Calculated properties

orthorhombic cesium gold oxide CsAuO(100) (Cmcm, #63) (t_film = 11.6 Å) was studied in r2SCAN, where its calculated E_gap equals 1.60 eV. A (110) slab of Au₅Ag intermetallic (~8 Å slab cut parallel to {210} of the cubic parent structure, with Pt occupying the outermost Au sites) was studied in PBEsol, where its calculated E_gap equals 0.00 eV. A (0001)-oriented surface of trigonal Pt₂Ga₃ intermetallic (P-3m1, #164) (t_film = 15.8 Å) was studied in r2SCAN, where its calculated E_gap equals 0.00 eV. Within HSE06@PBE, monoclinic GeSi₂N₄(010) (P2₁/m, #11) (t_film = 7.5 Å) is found to have a calculated E_gap of 2.18 eV. Within r2SCAN0, tetragonal titanium dioxide (P4₂/nmc, #137) is found to have a calculated E_gap of 5.06 eV. As measured, TiO2 (phase not stated) has a band gap of 3.2 eV (bulk). Mg2GeSe4 (C2) was studied in optB88-vdW, where its calculated E_gap equals 1.26 eV. Experiment gives Mg2GeSe4 (orthorhombic, Pnma) a band gap of 2.02 eV (single crystal). Within LDA, rhombohedral InGaPAs(11-20) (R3m, #160) (t_film = 6.2 Å) is found to have a calculated E_gap of 0.54 eV. Within PBEsol, a (11-20)-oriented surface of rhombohedral Cu₅Zn₂ intermetallic (R-3m, #166) (t_film = 5.3 Å) is found to have a calculated E_gap of 0.00 eV. cubic GeNiSi(110) (F-43m, #216) (t_film = 4.0 Å) was studied in PBEsol, where its calculated E_gap equals 0.00 eV. Within WC, 1T-tin diselenide is found to have a calculated E_gap of 0.25 eV. When it is measured, the band gap is 1.23 eV (piezoreflectance and absorption). Within HSEsol, rock-salt zinc oxide (Fm-3m, #225) is found to have a calculated E_gap of 2.61 eV. Measurements on ZnO (hexagonal) find a band gap of 3.44 eV (direct, at low temperature). Au2AgSn (Cmcm) was studied in optB86b-vdW, where its calculated E_gap equals 0.00 eV. cesium tin(IV) iodide double perovskite was studied in rSCAN, where its calculated E_gap equals 0.47 eV. cubic vanadium iron antimonide VFeSb(110) (F-43m, #216) (t_film = 4.1 Å) was studied in PBE (remark: doubtful), where its calculated E_gap equals 0.00 eV. A (110)-oriented surface of orthorhombic Fe₂CoAu intermetallic (Pmmm, #47) (t_film = 6.5 Å) was studied in PBE, where its calculated E_gap equals 0.00 eV. monoclinic InAl₂As₂Sb (Cm, #8) was studied in PBEsol, where its calculated E_gap equals 0.52 eV. orthorhombic Mg₂Zn₂STe₃ (Pmm2, #25) was studied in PBEsol, where its calculated E_gap equals 1.06 eV. The (11-20) surface of HgZnSSe (P3m1) (10.1 Å film) was studied in HSE06, where its calculated E_gap equals 1.93 eV. A 2D slab of Sb₄Se₅S was studied in HSEsol, where its calculated E_gap equals 1.55 eV. rhombohedral magnesium mercury sulfide MgHgS₂ (R3m, #160) was studied in r2SCAN, where its calculated E_gap equals 1.13 eV. monoclinic CsBSe₃(001) (P2₁/c, #14) (t_film = 8.9 Å) was studied in PBE, where its calculated E_gap equals 1.66 eV. monoclinic indium gallium selenide InGaSe₂ (Pm, #6) was studied in HSE06@PBE, where its calculated E_gap equals 1.13 eV. orthorhombic Tl₂Ga₂SeTeS₂ (Pma2, #28) was studied in PBE, where its calculated E_gap equals 0.35 eV. orthorhombic Nb₂AsP(010) (Imm2, #44) (t_film = 3.4 Å) was studied in PBEsol (remark: doubtful: the gap is so narrow that the bands may be crossed or inverted), where its calculated E_gap equals 0.06 eV. tetragonal PdAu₂ intermetallic (I4/mmm, #139) was studied in PBE, where its calculated E_gap equals 0.00 eV. Within PBE0@PBE, hexagonal barium chloride(10-10) (P-62m, #189) (t_film = 20.7 Å) is found to have a calculated E_gap of 6.72 eV. Within PBE, rhombohedral antimony trisulfide (R-3m, #166) is found to have a calculated E_gap of 0.21 eV. In the lab, Sb2S3 (orthorhombic, Pnma) shows a band gap of 1.72 eV (298 K, direct). Within PBE, a sheet of MoReSe4 (C2/m) (2 layers) is found to have a calculated E_gap of 0.00 eV. Within PBEsol0, thortveitite (Sc2Si2O7) (C2/m) is found to have a calculated E_gap of 7.19 eV. trigonal cadmium zinc telluride CdZnTe₂(11-20) (P3m1, #156) (t_film = 6.8 Å) was studied in PBE, where its calculated E_gap equals 1.87 eV. orthorhombic Al₃As₂Sb(100) (Imm2, #44) (t_film = 4.1 Å) was studied in PBEsol, where its calculated E_gap equals 1.71 eV. Within LAK, a (11-20) film of RbSrCO3F (about 8 Å thick) is found to have a calculated E_gap of 4.05 eV.